DFT-r2SCAN run on orthorhombic Gd2TiO5 (Pnma, no. 62) (remark: the magnetic order is undecided) finished: maximum local magnetic moment = 6.87 μB, spontaneous magnetization = 0.00 T, energy advantage of parallel spin alignment over the best alternative arrangement = -3 meV per magnetic atom
DFT-r2SCAN run on hexagonal BaCa2O3 (P6_3/mmc, no. 194) finished: E_form = -3.00 eV atom⁻¹
r²SCAN+rVV10 run on orthorhombic Al3SbO6 (Cmc2_1, no. 36) finished: density = 4.29 g/cm^3, E_compound − E_competing phases = 26 meV/atom, atomisation energy per atom = 5.98 eV atom⁻¹
DFT-r2SCAN run on orthorhombic BaMn3S4 (Ama2, no. 40) finished: E_form = -1.43 eV atom⁻¹
DFT-PBEsol run on orthorhombic MnNi4Al6 (Immm, no. 71) finished: maximum local magnetic moment = 1.63 μB, spontaneous magnetization = 0.00 T, modulus of the electron spin polarization P(EF) = 0.00 %, energy advantage of parallel spin alignment over the best alternative arrangement = -23 meV per magnetic atom
the RPA on formation and cohesion (on r²SCAN's orbitals) run on AlAsO4 (P3121) finished: E_f (RPA) = -2.29 eV atom⁻¹, RPA atomization energy per atom = 4.93 eV atom⁻¹ [experiment: formation enthalpy -1431.1 kJ/mol (298.15 K)]
DFT-r2SCAN run on hexagonal LiI (P6_3mc, no. 186), (20-21) surface finished: γ_surf = 0.20 J/m²
r²SCAN+U run on orthorhombic SrMnGeO5 (P2_12_12_1, no. 19) finished: average volume per atom = 11.4 Å³ per atom
DFT-r2SCAN run on tetragonal Ti3W5Co2 (P4/mmm, no. 123), (103) surface finished: γ_surf = 3.12 J/m²
DFT-HSE06 run on Cu3Ga5P2Se6 (I-43m) finished: calculated minimum direct band gap = 1.48 eV
DFT-r2SCAN run on rhombohedral Sc2O3 (R-3c, no. 167) finished: density = 3.92 g/cm^3, atomisation energy per atom = 7.14 eV atom⁻¹ [experiment: Sc2O3 (Ia-3): density 3.8 g/cm³, cohesive energy 7.03 eV per atom (with the zero-point motion left in, extrapolated to 0 K, from enthalpies of formation and atomisation)]
r²SCAN+rVV10 run on La2ZnNiS5 (Pnma) finished: E_form = -1.66 eV atom⁻¹
DFT-PBEsol run on Mn2TaAl (Fm-3m) finished: E_form = -0.27 eV atom⁻¹
r²SCAN+rVV10 run on triclinic Pd2Au2MoTe5 (P-1, no. 2) finished: average volume per atom = 23.5 Å³ per atom
r²SCAN+U run on monoclinic LiCuO2 (P2_1/c, no. 14) finished: calculated minimum direct band gap = 1.35 eV
DFT-r2SCAN run on GdFeO3-type BiRhO3 finished: E_form = -1.07 eV atom⁻¹
DFT-r2SCAN run on ScMn3Si (C2/m) finished: total magnetic moment per atom = 0.00 μ_B/atom
r²SCAN+rVV10 run on rhombohedral SnSe (R-3m, no. 166) finished: calculated electronic band gap = 0.16 eV [experiment: SnSe (orthorhombic layered (GeS type), Pnma): band gap 0.8 eV (single crystal, 300 K, optical reflectance)]
rev-vdW-DF2 run on orthorhombic BeBr2 (Pmc2_1, no. 26) finished: E_form = -1.01 eV atom⁻¹ [experiment: BeBr2 (Ibam): formation enthalpy -353.5 kJ/mol (298.15 K)]
DFT-r2SCAN run on cubic MnTe2 (Fd-3m, no. 227) finished: density = 6.14 g/cm^3, E_compound − E_competing phases = 12 meV/atom, DOS at EF = 0.38 per eV per atom [experiment: MnTe2 (Pa-3): density 6.15 g/cm³ (from lattice constant)]
DFT-r2SCAN run on monoclinic InSi3N5 (P2_1, no. 4) finished: average volume per atom = 11.6 Å³ per atom
r²SCAN+U run on Ag2HfVO5 (Pbcn) finished: E_form = -2.14 eV atom⁻¹
r²SCAN+U run on triclinic YMnO2(BO3) (P-1, no. 2) finished: density = 4.50 g/cm^3, E_compound − E_competing phases = 35 meV/atom
HSE06+D3 run on monoclinic (N3S4)(NO3) (P2_1/c, no. 14) finished: calculated minimum direct band gap = 2.90 eV, density = 2.18 g/cm^3, E_compound − E_competing phases = 645 meV/atom